Computed values

With PET-OMAD-S (machine-learned potential), we obtain for rhombohedral TiSiC2 in R3m, No. 160 (remark: without LO-TO splitting) a highest zone-center phonon of 745 cm⁻¹. Calculations on trigonal BaSb2O6 in P-31m, No. 162 (+2.4% biaxial strain in the (0001) plane) with PW91 (remark: without LO-TO splitting) yield a highest zone-center phonon of 594 cm⁻¹. Calculations on HfTaC2 in P4/mmm (at 5 GPa) with DFT (PBE) (remark: without LO-TO splitting) yield a highest zone-center phonon of 642 cm⁻¹. Calculations on monoclinic NbCr3O8 in Pm, No. 6 with PET-OMat-S (machine-learned potential) (remark: without LO-TO splitting) yield a highest zone-center phonon of 741 cm⁻¹. With PET-OMat-S+D3(BJ) (machine-learned potential), we obtain for trigonal TiSn2S3Se3 in P3m1, No. 156 (remark: without LO-TO splitting) a highest zone-center phonon of 335 cm⁻¹. With DFT (PBEsol), we obtain for LaCuOTe in P4/nmm (remark: without LO-TO splitting) a highest zone-center phonon of 403 cm⁻¹. Calculations on KHgBr3 in R-3c with PET-OMat-S (machine-learned potential) (remark: without LO-TO splitting) yield a highest zone-center phonon of 147 cm⁻¹. Calculations on hexagonal BaS in P6_3/mmc, No. 194 (+0.8% uniaxial strain along [1-100]) with PET-OMat-S (machine-learned potential) (remark: without LO-TO splitting) yield a highest zone-center phonon of 225 cm⁻¹. As measured, unstrained BaS (Fm-3m) has a highest zone-centre phonon of 150 cm⁻¹ (infrared reflection TO mode). With r2SCAN meta-GGA, we obtain for Ga3AlAs2Bi2 in Cm (on the lattice of Ga3AlAs2Sb2) (remark: without LO-TO splitting) a highest zone-center phonon of 371 cm⁻¹. Calculations on monoclinic Ti2NbMoO8 in Pm, No. 6 with PET-OMat-S (machine-learned potential) (remark: without LO-TO splitting) yield a highest zone-center phonon of 767 cm⁻¹. Calculations on tetragonal Ga2AlSb3 in I-4m2, No. 119 (-1% biaxial strain in the (001) plane) with MACE-MPA-0 (machine-learned potential) (remark: without LO-TO splitting) yield a highest zone-center phonon of 293 cm⁻¹. Calculations on tetragonal ordered In0.75Ga0.25As0.5Sb0.5 in P-4m2, No. 115 with PET-OMAD-S (machine-learned potential) (remark: without LO-TO splitting) yield a highest zone-center phonon of 212 cm⁻¹. With PET-OMat-S (machine-learned potential), we obtain for Ag6ZnSi in Pmm2 (remark: without LO-TO splitting) a highest zone-center phonon of 225 cm⁻¹. Calculations on orthorhombic Rh2Co4CuAl7 in Amm2, No. 38 with MACE-MPA-0 (machine-learned potential) (remark: without LO-TO splitting) yield a highest zone-center phonon of 352 cm⁻¹. With MACE-MPA-0 (machine-learned potential), we obtain for tetragonal ordered Sr0.5Ca0.5CdO2 in P4/mmm, No. 123 (remark: without LO-TO splitting) a highest zone-center phonon of 547 cm⁻¹. With GFN1-xTB (tight binding), we obtain for tetragonal ordered Ge0.25Si0.75 in P-4m2, No. 115 (remark: without LO-TO splitting) a highest zone-center phonon of 436 cm⁻¹. In the lab, Ge0.25Si0.75 (diamond-type random alloy, Fd-3m) shows a highest zone-centre phonon of 502 cm⁻¹ (film, 300 K, Raman scattering). Calculations on Au2Na in Fd-3m with MACE-MPA-0 (machine-learned potential) (remark: without LO-TO splitting) yield a highest zone-center phonon of 175 cm⁻¹. Calculations on cubic TaW3 in Pm-3n, No. 223 with DFT (PBEsol) (remark: without LO-TO splitting) yield a highest zone-center phonon of 233 cm⁻¹. With DFT (PBE), we obtain for tetragonal ordered Ge0.5Si0.5S2 in I-4, No. 82 (remark: without LO-TO splitting) a highest zone-center phonon of 509 cm⁻¹. With DFT-LDA, we obtain for a freestanding sheet of Ge2PBr (-1% biaxial strain in its plane) (remark: without LO-TO splitting) a highest zone-center phonon of 379 cm⁻¹. Calculations on a freestanding sheet of YCl3 with DFT (PBE) (remark: without LO-TO splitting) yield a highest zone-center phonon of 300 cm⁻¹. Calculations on hexagonal Pb3Si3N8 in P-6, No. 174 with MACE-MPA-0 (machine-learned potential) (remark: without LO-TO splitting) yield a highest zone-center phonon of 791 cm⁻¹. Calculations on orthorhombic Fe6Co5Pt in Pmmm, No. 47 with EAM (force field) (remark: without LO-TO splitting) yield a highest zone-center phonon of 317 cm⁻¹. With PBE+D3(BJ), we obtain for hexagonal ordered W0.5Mo0.5S2 in P-6m2, No. 187 (+1% biaxial strain in the (0001) plane) (remark: without LO-TO splitting) a highest zone-center phonon of 462 cm⁻¹. With PET-OMAD-S (machine-learned potential), we obtain for AgAsO2 in P4mm (at 1.5 GPa) (remark: without LO-TO splitting) a highest zone-center phonon of 407 cm⁻¹. With DFT (PBEsol), we obtain for trigonal W2Mo in P-3m1, No. 164 (+1.5% biaxial strain in the (0001) plane) (remark: without LO-TO splitting) a highest zone-center phonon of 219 cm⁻¹. Calculations on Ba2YNbO6 in Fm-3m (-4.5% uniaxial strain along [111]) with MACE-MPA-0 (machine-learned potential) (remark: without LO-TO splitting) yield a highest zone-center phonon of 789 cm⁻¹. Experiment gives unstrained Ba2YNbO6 (Fm-3m) a highest zone-centre phonon of 806 cm⁻¹ (powder, Raman). With Stillinger-Weber (force field), we obtain for wurtzite ZnS (remark: without LO-TO splitting) a highest zone-center phonon of 474 cm⁻¹. In the lab, ZnS (F-43m) shows a highest zone-centre phonon of 277.5 cm⁻¹ (16 K, Raman scattering). With MACE-MPA-0 (machine-learned potential), we obtain for Mn3Ni3Sn2 in Pm (remark: without LO-TO splitting) a highest zone-center phonon of 235 cm⁻¹. With r2SCAN meta-GGA, we obtain for tetragonal ordered Cd0.5Zn0.5Te in P-4m2, No. 115 (-1.2% biaxial strain in the (110) plane) (remark: without LO-TO splitting) a highest zone-center phonon of 169 cm⁻¹. Calculations on hexagonal AgLiSO4 in P6_3, No. 173 (on the lattice of KLiSO4) with DFT (PBE) (remark: without LO-TO splitting) yield a highest zone-center phonon of 1131 cm⁻¹. With PET-OMat-S (machine-learned potential), we obtain for monoclinic ordered Ge0.125Si0.875 in Pm, No. 6 (+4.5% shear strain between [010] and [100]) (remark: without LO-TO splitting) a highest zone-center phonon of 495 cm⁻¹.